crystal, space group, system, experimental value, theory, remark, result
B3-type Al0.67Sc0.33N:Si with cation-site occupancies of 6.25% Si and 2.08% compensating vacancies, -, "cell and ions relaxed to zero stress, single Al28Sc16Si3N48 SQS cell", -, r2SCAN+rVV10, not checked against measurements, a 4.523 Å
"AlN (wurtzite), In content 33.3% of cation sites", -, "cell and ions relaxed to zero stress, single Al32In16N48 SQS cell", -, r2SCAN+rVV10, not checked against measurements, a 3.242 Å; c lattice parameter 5.225 Å
wurtzite ZnO with Li on 8.33% of the cation sites and Al on 8.33% of the cation sites, -, "stress-free, one quasi-random Zn40Li4Al4O48 cell", -, LDA, not checked against measurements, a 3.169 Å; c lattice parameter 5.100 Å
4H-carborundum, -, polytype 4H, "a = 3.08 Å (4H, may contain about 1 at% Al, X-ray diffraction)", HSE06 (as a correction to r2SCAN forces), -, lattice constant a 3.069 Å; unit-cell parameter c 10.048 Å
Gd-substituted Ga0.75Sc0.25N in the rocksalt structure (Gd cation-site fraction 2.08%), -, "cell and ions relaxed to zero stress, single Ga35Sc12GdN48 SQS cell", -, r2SCAN, not checked against measurements, a 4.320 Å
layered hexagonal (held flat) Al0.75Sc0.25N with Ca on 6.25% of the cation sites and compensating vacancies on 2.08% of the N sites, -, "stress-free, one quasi-random Al33Sc12Ca3N47 cell", -, LDA, not checked against measurements, a 3.419 Å; c lattice parameter 4.249 Å
perovskite (CaTiO3)_8 containing 6 Ca-site La and 6 Ti-site Al, -, "one quasi-random cell, stress-free, space group Amm2, pseudocubic axes a ≤ b ≤ c", -, PBEsol, not checked against measurements, lattice constant a 3.782 Å; b-axis lattice constant 3.798 Å; unit cell parameter c 3.798 Å; volume per f.u. 54.54 Å3; average cation–anion–cation bond angle between linked octahedra 165.4 deg; maximum deviation of the cell angles from 90° 0.1 deg
zinc blende Ga0.75Sc0.25N doped with 4.17% Y on the cation sites, -, "cell and ions relaxed to zero stress, single Ga34Sc12Y2N48 SQS cell", -, r2SCAN+rVV10, not checked against measurements, a 4.615 Å
Pd9Zr5P7, "Amm2, orthorhombic", lattice constants a < c < b, "a = 3.815, b = 26.319, c = 6.511 Å (diffraction, on the paper's own axes)", r2SCAN, -, lattice constant a 3.827 Å; b lattice parameter 26.482 Å; unit-cell parameter c 6.522 Å
Rh3YC, "Pm-3m, cubic", -, a = 4.126 Å (powder), r2SCAN, -, lattice constant a 4.151 Å
"magnesium- and tantalum-codoped wurtzite AlN, with 25% and 12.5% of cation sites occupied, respectively", -, "(0001)-oriented film at -1% biaxial strain, single Al30Mg12Ta6N48 special quasirandom structure", -, LDA, not checked against measurements, a 3.169 Å; c lattice parameter 5.054 Å
"beryllium- and hafnium-codoped wurtzite GaN, with 25% and 25% of cation sites occupied, respectively", -, "cell and ions relaxed to zero stress, single Ga24Be12Hf12N48 SQS cell", -, HSE06, not checked against measurements, a 3.236 Å; c lattice parameter 4.984 Å
"GaN (wurtzite), Sc content 50% of cation sites", -, "(0001)-oriented film at +1% biaxial strain, single Ga24Sc24N48 special quasirandom structure", -, LDA, not checked against measurements, a 3.392 Å; c lattice parameter 4.904 Å
anatase-type TiO2 with O-site co-doping by 1 N and 1 F per 8 formula units, -, "lowest arrangement found, stress-free, space group Cmm2, the ideal anatase cell's axes a ≤ b", -, PBEsol, not checked against measurements, lattice constant a 3.775 Å; b-axis lattice constant 3.806 Å; unit cell parameter c 9.543 Å; volume per f.u. 34.29 Å3
rock-salt MgO with 4 Ba for Mg in 16 formula units, -, "one quasi-random cell, stress-free, space group P1, pseudocubic axes a ≤ b ≤ c", -, PBEsol, not checked against measurements; the rock-salt cell is probably only metastable; the rock-salt cell is partly reconstructed, lattice constant a 4.603 Å; b-axis lattice constant 4.736 Å; unit cell parameter c 4.790 Å; volume per f.u. 26.06 Å3; maximum deviation of the cell angles from 90° 2.3 deg
wurtzite AlN with Zr on 6.25% of the cation sites and compensating vacancies on 2.08% of the cation sites, -, "(0001) film at -2% biaxial strain, one quasi-random Al44Zr3N48 cell", -, LDA, not checked against measurements, a 3.071 Å; c lattice parameter 4.993 Å
wurtzite GaN with Sc on 16.7% of the cation sites, -, "(0001) film at +3% biaxial strain, one quasi-random Ga40Sc8N48 cell", -, LDA, not checked against measurements, a 3.304 Å; c lattice parameter 5.034 Å
"magnesium- and silicon-codoped wurtzite AlN, with 8.33% and 8.33% of cation sites occupied, respectively", -, "cell and ions relaxed to zero stress, single Al40Mg4Si4N48 SQS cell", -, r2SCAN, not checked against measurements, a 3.113 Å; c lattice parameter 4.990 Å
planar-constrained hexagonal h-Al0.75Sc0.25N doped with Hf on 12.5% of cation sites and charge-balanced by 4.17% cation vacancies, -, "cell and ions relaxed to zero stress, single Al28Sc12Hf6N48 SQS cell", -, r2SCAN, not checked against measurements, a 3.457 Å; c lattice parameter 4.357 Å
AlScNi2, "Fm-3m, cubic", -, a = 5.99 Å (MnCu2Al type), r2SCAN, -, lattice constant a 6.008 Å
perovskite (SrTiO3)_8 containing 1 Sr-site La and 1 Ti-site Sc, -, "one quasi-random cell, stress-free, space group R3, pseudocubic axes a ≤ b ≤ c", -, PBEsol, not checked against measurements, lattice constant a 3.912 Å; b-axis lattice constant 3.912 Å; unit cell parameter c 3.912 Å; volume per f.u. 59.89 Å3; average cation–anion–cation bond angle between linked octahedra 166.1 deg; maximum deviation of the cell angles from 90° 0.1 deg
β-calcium metal, -, -, "a = 4.477 Å (bcc, high-temperature form, stable above 428 C)", RPBE, the lattice has imaginary phonons at 295 K in one or more functionals, lattice constant a 4.4644 Å
"Be-doped GaN in the planar-constrained layered hexagonal phase (12.5% cation substitution, compensating vacancies at 4.17% of N sites)", -, "cell and ions relaxed to zero stress, single Ga42Be6N46 SQS cell", -, r2SCAN+rVV10, not checked against measurements, a 3.276 Å; c lattice parameter 4.675 Å
Ga2NiSc, "Cmcm, orthorhombic", lattice constants a < c < b, "a = 4.037, b = 9.552, c = 6.467 Å (diffraction, on the paper's own axes)", r2SCAN, -, lattice constant a 4.012 Å; b lattice parameter 9.509 Å; unit-cell parameter c 6.415 Å
"silicon-doped ZrO2 in the polar Pca2_1 phase, Si on 6.25% of cation sites", -, "(111)-oriented film at 0% biaxial strain, single Zr30Si2O64 special quasirandom structure", -, PBEsol, not checked against measurements, a 5.277 Å; b lattice parameter 5.040 Å; c lattice parameter 5.043 Å
planar-constrained hexagonal h-GaN doped with Zr on 18.8% of cation sites and charge-balanced by 6.25% cation vacancies, -, "cell and ions relaxed to zero stress, single Ga36Zr9N48 SQS cell", -, r2SCAN, not checked against measurements, a 3.377 Å; c lattice parameter 4.772 Å
"lithium- and tantalum-codoped wurtzite GaN, with 12.5% and 12.5% of cation sites occupied, respectively", -, "cell and ions relaxed to zero stress, single Ga36Li6Ta6N48 SQS cell", -, HSE06, not checked against measurements, a 3.256 Å; c lattice parameter 5.103 Å
"ZnO (wurtzite), Be content 25% of cation sites", -, "cell and ions relaxed to zero stress, single Zn36Be12O48 SQS cell", -, r2SCAN+rVV10, not checked against measurements, a 3.089 Å; c lattice parameter 4.976 Å
rock-salt TiN, Fm-3m, -, "a = 4.242 Å (fcc rocksalt, ceramic, X-ray diffraction)", PBEsol, -, lattice constant a 4.2041 Å
"GaN (wurtzite), La content 33.3% of cation sites", -, "(0001)-oriented film at -2% biaxial strain, single Ga32La16N48 special quasirandom structure", -, r2SCAN+rVV10, not checked against measurements, a 3.363 Å; c lattice parameter 5.623 Å
zinc blende Al0.75Sc0.25N with Ca on 4.17% of the cation sites and Zr on 4.17% of the cation sites, -, "stress-free, one quasi-random Al32Sc12Zr2Ca2N48 cell", -, PBEsol, not checked against measurements, a 4.552 Å
polar orthorhombic (Pca21) ZrO2 with Sr on 6.25% of the cation sites and compensating vacancies on 3.12% of the O sites, -, "stress-free, one quasi-random Zr30Sr2O62 cell", -, LDA, not checked against measurements, a 5.233 Å; b lattice parameter 5.022 Å; c lattice parameter 5.081 Å